First-principles data

| Crystal | Space group | Case | Theory | Remark | Result | expt. |
|---|---|---|---|---|---|---|
| HfTa$_{2}$Nb$_{2}$W$_{12}$Os$_{2}$ | Cmmm, no. 65 | (001) face | r2SCAN | - | surface energy 3.2 J/m2 | - |
| InPO4 | Pnma | - | HSE06 | - | calculated least direct gap 5.05 eV; density 4.64 g/cm³; energy above competing phases -47 meV/atom | InPO4 (Cmcm): density = 4.9 g/cm³ |
| Ta$_{48}$ReSi$_{15}$ | P1, no. 1 | - | r2SCAN | - | formation energy -0.4 eV/atom | - |
| BaGd$_{2}$NiO$_{5}$ | Immm, no. 71 | - | r2SCAN | - | mean surface energy of the equilibrium shape 1.11 J/m²; flatness of the equilibrium shape 1.02; formation energy of a 5 nm particle -2.860 eV per atom | - |
| KNa$_{3}$Pt$_{4}$As$_{4}$S$_{8}$ | P1, no. 1 | - | r²SCAN, over all directions | - | mean electron effective mass 0.70 m_e | - |
| YbNiBi2 | P4/nmm | - | PBEsol | - | formation energy -0.4 eV/atom | - |
| CsBa$_{3}$La$_{4}$Au$_{12}$Zn$_{4}$ | P6/mmm, no. 191 | - | r2SCAN | - | formation energy -0.7 eV/atom | - |
| Al$_{4}$AsP$_{3}$ | P6$_{3}$mc, no. 186 | - | DD-r²SCANH with spin-orbit coupling | - | calculated band gap 2.7 eV | - |
| Ba3Ca4H12Br2 | P-6 | - | r2SCAN | - | bulk modulus 38 GPa | - |
| In2TiTe4 | I-4 | - | HSE06 | - | calculated band gap 1.3 eV | - |
| BaAgZnAlTe$_{4}$ | I-4, no. 82 | - | r²SCAN+rVV10 | - | bulk modulus 38 GPa | - |
| RhAu$_{2}$Hg$_{2}$Cd$_{3}$ | C2/m, no. 12 | - | PBEsol | - | bulk modulus 93 GPa | - |
| Zr8AuAl2Pb4N4 | Pm | - | PBEsol | - | net magnetic moment 0.0 μB/atom | - |
| Cs$_{2}$La$_{2}$Ta$_{3}$NbO$_{14}$ | Cm, no. 8 | - | r2SCAN | - | volume 16 Å³/atom | - |
| NaCu$_{5}$As$_{2}$S$_{8}$ | Pm, no. 6 | - | HSE06 | - | calculated least direct gap 0.99 eV; calculated band gap with spin-orbit coupling 0.99 eV | - |
| Y$_{2}$C$_{2}$Te | I4$_{1}$/amd, no. 141 | - | r²SCAN+rVV10 | - | shear modulus 42 GPa; Young's modulus 108 GPa | - |
| Cs$_{2}$GaAlSe$_{4}$ | C2/c, no. 15 | - | r2SCAN | - | volume 32 Å³/atom | - |
| AuSnO$_{4}$ | Cmmm, no. 65 | (010) face | r2SCAN | - | work function 7.6 eV | - |
| shandite-type Pd$_{3}$Pb$_{2}$S$_{2}$ | - | compare: structure | LDA | - | volume in LDA 19.50 Å³ per atom; formation energy in LDA -0.457 eV per atom | - |
| V$_{5}$S$_{8}$ | C2/m, no. 12 | (001) face | RPBE | on the first side of (001), O next to V, H to S | barrier to splitting gaseous H2O in RPBE 0.68 eV; transition-state energy for splitting H2O in RPBE 0.68 eV; energy of H2O's fragments side by side in RPBE 0.33 eV | - |
| Cu2TeBr | R3m | - | rev-vdW-DF2 | - | formation energy -0.1 eV/atom | - |
| BaSc$_{3}$Ru$_{2}$Ge | I4/mmm, no. 139 | - | r2SCAN | - | shear modulus 37 GPa; Young's modulus 94 GPa | - |
| TiZnSb$_{2}$ | I-42d, no. 122 | (101) face | r²SCAN+rVV10 | perhaps lowered by a distortion | surface energy 0.3 J/m2 | - |
| LiLa$_{2}$YTa$_{2}$O$_{8}$F$_{4}$ | C2/c, no. 15 | ion: Bi3+ | r²SCAN with spin-orbit coupling, ΔSCF scaled to measurement | - | energy of Bi³⁺'s A band in absorption 4.78 eV | - |
| YbSiN$_{2}$ | I-42d, no. 122 | - | r2SCAN | - | formation energy -1.4 eV/atom | - |
| L12 LaSn3 | Pm-3m | (111) surface | r2SCAN | on (111), N next to La, H to La and Sn | barrier to splitting gaseous NH3 in r2SCAN 0.80 eV; barrier to splitting adsorbed NH3 in r2SCAN 1.61 eV; transition-state energy for splitting NH3 in r2SCAN 0.8 eV | - |
| PbMg$_{15}$Sb$_{8}$N$_{24}$ | P1, no. 1 | - | r²SCANh | - | volume 14 Å³/atom | - |
| Rb$_{5}$Al$_{13}$O$_{22}$ | R3, no. 146 | - | r²SCAN+rVV10 | - | volume 12 Å³/atom | - |
| molybdomenite (PbSeO$_{3}$) | - | - | r²SCAN+rVV10 | - | volume 16 Å³/atom | volume = 15.93 Å³/atom (diffraction) |
| Li$_{2}$MgO$_{2}$ | Ibca, no. 73 | (101) face | r2SCAN | - | surface energy 1.2 J/m2 | - |
| CuHg$_{2}$Be$_{2}$GaTe$_{6}$ | C2, no. 5 | - | r²SCAN+rVV10 | - | shear modulus 25 GPa; Young's modulus 66 GPa | - |
| Ta$_{2}$C | P3m1, no. 156 | (10-12) face | r2SCAN | - | surface energy 2.9 J/m2 | - |